Ag(NH3)Br(100) slab (space group P2_1/m, no. 11), Br-terminated, with 2 H beneath, from the bulk band edges
functional: r²SCAN+rVV10
ionization potential: 6.97 eV

MnGa2F6(110) slab (space group C2/c, no. 15), MnF-terminated, with 2 F beneath, from the bulk band edges
functional: r²SCAN+U
ionization potential: 6.33 eV

RbLaF4(001) slab (space group Pnma, no. 62), Rb-terminated, with F beneath, from the bulk band edges
functional: hybrid DFT (HSE06)
ionization potential: 7.86 eV

Ba2Ni3O8(110) slab (space group C2/m, no. 12), O-terminated, with O and Ba beneath, from the bulk band edges
functional: hybrid DFT (HSE06)
ionization potential: 4.99 eV

Rb2HgO2(110) slab (space group I4/mmm, no. 139), Rb2HgO2-terminated, with Rb2HgO2 beneath, from the bulk band edges
functional: DFT (r2SCAN)
ionization potential: 4.15 eV

Li3SbS3(100) slab (space group Pna2_1, no. 33), S-terminated, with Li beneath, from the bulk band edges
functional: hybrid DFT (HSE06)
ionization potential: 6.08 eV

CaAgSb(101) slab (space group Pnma, no. 62), Sb-terminated, with Ca beneath, from the bulk band edges
functional: hybrid DFT (HSE06)
ionization potential: 3.14 eV

GeS (space group P4/nmm), (100) surface, ending in GeS over GeS, from the bulk band edges
functional: hybrid DFT (HSE06)
ionization potential: 5.01 eV
lab value: GeS (orthorhombic (GeS-type, Pnma)): ionisation energy 5.7 eV (photoemission)